First-principles data

compound; symmetry; system; method; remark; result; measured
PbGe2SSe2; P-3m1; -; PET-MAD-S 1.6 (machine-learned potential); -; enthalpy of formation -0.30 eV atom⁻¹; -
BiSeBr; P2_1/m; -; r2SCAN+D3(BJ); -; calculated Eg 1.60 eV; BiSeBr (Pnma): band gap 1.5 eV (experimental value quoted from Springer Materials)
Sn7STe6; R-3m; -; SevenNet-0 (machine-learned potential); without LO-TO splitting; highest optical phonon frequency at Γ 179 cm^-1; -
Ba2HfMnO6; Fm-3m; -; HISS; "not the ground state; without LO-TO splitting"; highest optical phonon frequency at Γ 794 cm^-1; -
In3AlSe6; R3; -; PBEsol; -; average volume per atom 24.1 Å³ per atom; -
BaCuO2; Cmcm; -; r²SCAN; -; softest optical mode frequency at q = 0 (negative if unstable) 68.92 cm^-1; -
Pb2Br2ICl; Pm; -; r2SCAN+rVV10; -; average volume per atom 36.0 Å³ per atom; -
Zr3AuZn2; P4/mmm; -; MACE-MPA-0 (machine-learned potential); -; "Hill shear modulus 29.02 GPa; Young's modulus (Voigt–Reuss–Hill average) 79.61 GPa; elastic modulus C11 123.0 GPa; elastic modulus C12 95.54 GPa; elastic modulus C13 99.91 GPa; elastic modulus C33 103.6 GPa"; -
GaAsSe4; P-42c; -; PET-OMat-S+D3(BJ) (machine-learned potential); -; "elastic modulus C44 7.87 GPa; Hill-averaged Poisson ratio 0.342"; -
Ba2BiI; R-3m; -; GW (G₀W₀@r2SCAN); -; calculated Eg 1.78 eV; -
RuPd3Al4; Im-3m; -; RPA@r2SCAN; -; enthalpy of formation -0.86 eV atom⁻¹; -
BaSr2CaSe3S; Pm; -; SG4; -; calculated Eg 1.98 eV; -
ScHfTi2Sb2; I4mm; -; r²SCAN; -; calculated Eg 0.00 eV; -
CdP2; Pna2_1; -1.2% biaxial strain in the (001) plane; PET-OMat-S (machine-learned potential); -; "E_strained − E_unstrained 2.025 meV atom⁻¹; average in-plane stress (tensile positive) -1.139 GPa"; -
Mg6AuAg; I4/mmm; -; MN12-L; -; N(E) within ~0.2 eV of EF 0.313 states/eV per atom; -
MgZnSe2; I-42d; -; PBEsol; -; low-frequency dielectric constant 8.6; -